Calculated properties

Task: estimate the DFT (r2SCAN) result for Cd2Rb2Si2O7 [P-31m, No. 162].
Answer: electron DOS mass 0.40 mₑ, electron effective mass in the lightest direction 0.40 mₑ, electron effective mass in the heaviest direction 0.43 mₑ, energy separation to the next conduction band at the CBM 3.88 eV, hole density-of-states effective mass 3.72 mₑ and lowest hole effective mass in any crystal direction 1.64 mₑ

Q: What does hybrid DFT (HSE06) give for TaNaN2 [R-3m, No. 166]?
A: The computed direct gap E_g^dir is 2.93 eV.

Q: What does r2SCAN+rVV10 give for TaTlBr5Cl3 [P1, No. 1]?
A: The E_f is -1.04 eV/atom.

Q: What does r2SCAN+rVV10 give for Hg2Y [P6/mmm, No. 191]?
A: The largest principal plasma frequency is 6.65 eV and the ratio of the highest to the intermediate plasma energy ħω_p is 1.5.

Task: estimate the r2SCAN+rVV10 result for PtRb2Cl2F4 [I4/mmm, No. 139].
Answer: E_f -2.10 eV/atom

Q: What does r2SCAN with independent particles and HSE06's gap, at long wavelengths give for Hg8Sb3O4F15 [P-1, No. 2]?
A: The long-wavelength birefringence in the independent-particle approximation is 0.323 and the long-wavelength refractive index (IPA) is 1.86.

Q: What does G0W0@r2SCAN give for calcium nitride chloride [R-3m, No. 166]?
A: The smallest direct quasiparticle gap from G0W0 on top of r2SCAN is 4.19 eV and the r2SCAN-based G0W0 direct–fundamental gap difference is 0.00 eV.

Task: estimate the DFT (r2SCAN) result for Pd2B [P-3m1, No. 164].
Answer: width of the energy window where the principal components of Re ε differ in sign 0.00 eV, chroma C* 2, color coordinate L* 74, redness (a*) -1, b* component in CIE L*a*b* color space 2 and lowest plasma energy E_p over electric-field directions 6.68 eV

Q: What does r2SCAN+rVV10 give for Ba2As3P4Br [P2_1/m, No. 11]?
A: The calculated density is 4.30 g/cm3, the energy above the convex hull of competing phases is 31 meV/atom and the cohesive energy E_c is 3.81 eV/atom.

Q: What does r2SCAN+rVV10 give for Ti3K5O6F5 [P2_1/m, No. 11]?
A: The ε_s is 12.3.

Q: What does the learned potential PET-MAD, at its own relaxed structure and not DFT's give for IrHfAs [P6_3mc, No. 186]?
A: The volume after relaxation with a machine-learning potential only is 17.31 Å³ per atom, the ML-potential formation energy at its own relaxed geometry is -0.816 eV/atom and the ML-predicted energy above hull at the ML-relaxed geometry is 151 meV/atom.

Task: estimate the DFT (r2SCAN) result for CoP2 [P21/c].
Answer: computed bandgap 0.56 eV
Experiment gives it a band gap of 0.34 eV (powder, temperature dependence of resistivity).

Task: estimate the r2SCAN+rVV10 result for barium imide [I4mm, No. 107].
Answer: calculated density 4.92 g/cm3, energy above the convex hull of competing phases -82 meV/atom and cohesive energy E_c 3.91 eV/atom

Task: estimate the DFT-PBE result for CoK2H5 [P4/mmm, No. 123].
Answer: net spin moment 0.00 μB per atom

Task: estimate the r2SCAN, from the Fermi surface result for Pd2Te [Cmcm, No. 63].
Answer: mean intraband plasma frequency 4.10 eV

Q: What does Boltzmann equation in PET-OMat, on a structure that the potential relaxed and DFT didn't give for potassium uranate [Pbam, No. 55] (temperature: 300)?
A: The mean LTC at 300 K (phonon Boltzmann equation, machine-learned force field) is 3.33 W/(m K), the largest principal value of the lattice thermal conductivity tensor at 300 K (machine learning interatomic potential, phonon BTE) is 6.98 W/(m K), the Boltzmann-transport lattice thermal conductivity κ_l along the poorest-conducting direction at 300 K from a machine-learned force field is 1.48 W/(m K), the lattice thermal conductivity anisotropy ratio κ_max/κ_min at 300 K (BTE, machine-learned potential) is 4.71, the orientation-averaged phonon thermal conductivity at 300 K excluding phonon-isotope scattering (BTE with MLIP force constants) is 3.35 W/(m K) and the phonon ⟨Γ/ω⟩ at 300 K (MLIP, BTE) is 3.3 %.